First-principles data

Formula	Space group	Functional	IIR of the most intense line [km/mol per formula unit]	Volume-normalised total infrared band strength [km/mol per Å³]	Relative contribution of the strongest band to the total infrared intensity [%]	Highest zone-centre vibrational wavenumber excluding the longitudinal-optical (LO) shift [cm^-1]	experiment
double perovskite strontium copper tellurate	-	r2SCAN+U	2011	53.34	30	730	highest zone-centre phonon 750.6 cm⁻¹ (polycrystal, 295 K, Raman)
Mn3WO6	R-3	r2SCAN	2312	97.94	20	783	-
Ga2AlN3	Cmc21	r2SCAN	1595	85.56	28	718	-
Cu2MoO5	C2/m	r2SCAN+U	1209	51.00	22	948	-
Cd2OS	I-42d	r2SCAN	689	23.55	36	436	-
Bi3ScO6	R-3	r2SCAN+rVV10	2196	71.82	19	633	-